Simulation summary

an optimally tuned hybrid with spin-orbit coupling run on KWO₃F (space group P2₁/m) finished: computed Eg = 6.62 eV
r2SCANh run on Ca7PtGa16Se16S16 (space group P2) finished: computed Eg = 2.64 eV
r2SCAN+U run on Ni₁₆AlSi₇O₃₂ (space group Cm) finished: computed Eg = 0.22 eV
GGA-PBEsol run on Ti₂Pd₂In (space group P4/mbm) finished: computed Eg = 0.00 eV
r2SCAN+rVV10 run on K₃ScBr₆ (space group R-3) finished: computed Eg = 3.83 eV
HSE06+D3 run on InNHCl (space group P-3m1) finished: computed Eg = 3.19 eV
r2SCAN+rVV10 run on GeSeS (space group P2₁/c) finished: computed Eg = 2.08 eV
HSE run on BeGa₂SiN₄ (space group Pc) finished: computed Eg = 5.02 eV
G0W0 with spin-orbit coupling run on WTeSe (space group P63mc) finished: computed Eg = 1.09 eV
r²SCAN run on Zr₂Co₃Al (space group P6₃/mmc) finished: computed Eg = 0.00 eV
HSE run on La₈Ga₁₅AsO₃₆ (space group Cm) finished: computed Eg = 4.00 eV
r²SCAN run on Tl₉GaTi₃O₁₂ (space group Pm) finished: computed Eg = 1.93 eV
HSE run on Ga2Al8As5P5 (space group P-4m2) finished: computed Eg = 1.84 eV
HSE run on Sb₈Se₉S₃ (space group P-1) finished: computed Eg = 1.48 eV
HSE run on Ac₂O₃ (space group R-3c) finished: computed Eg = 4.34 eV
r²SCAN run on RhIrP (space group F-43m) finished: computed Eg = 0.00 eV
HSE run on Mg3Zn11O14 (space group Cm) finished: computed Eg = 3.12 eV
GW (G₀W₀@r2SCAN) run on TaVO5 (space group P4/n) finished: computed Eg = 3.71 eV
HSE run on Sn9O14 (space group P2/c) finished: computed Eg = 0.86 eV
r²SCAN run on Co₁₅Pt₅Cu₃Ga (space group P-3m1) finished: computed Eg = 0.00 eV
HSE run on ScGa₃N₄ (space group Cmcm) finished: computed Eg = 3.60 eV
HSEsol run on AgZn2AlTe4 (space group I-42m) finished: computed Eg = 2.03 eV
r2SCAN+U run on WO₃ (space group I23) finished: computed Eg = 2.22 eV; vs expt.: WO3 (P21/c): band gap 2.8 eV (approximate)
r2SCANh run on Rb3La2AuS4 (space group R-3m) finished: computed Eg = 2.95 eV
r²SCAN run on δ-NbN finished: computed Eg = 0.00 eV; vs expt.: band gap 0 eV (a metal, no gap)
DD-r2SCANH with spin-orbit coupling run on MgIn₂Se₂S₂ (space group R-3m) finished: computed Eg = 2.60 eV
HSE run on α-SnSe (space group Pnma) finished: computed Eg = 1.04 eV; vs expt.: band gap 0.9 eV (approximate)
HSE run on Sm2Zr2O5SeS (space group C2/m) (remark: 4f levels left out) finished: computed Eg = 2.99 eV
r²SCAN run on LiAu₁₄Zn₁₀In₃ (space group P6₃/mmc) finished: computed Eg = 0.00 eV
HSE run on SiS (space group Cmcm) finished: computed Eg = 0.74 eV
HSE run on rock-salt ZnO finished: computed Eg = 2.74 eV; vs expt.: ZnO (hexagonal, P63mc): band gap 3.3 eV
r2SCANh run on Bi₃Ge₅BTeO₁₈ (space group P1) finished: computed Eg = 4.58 eV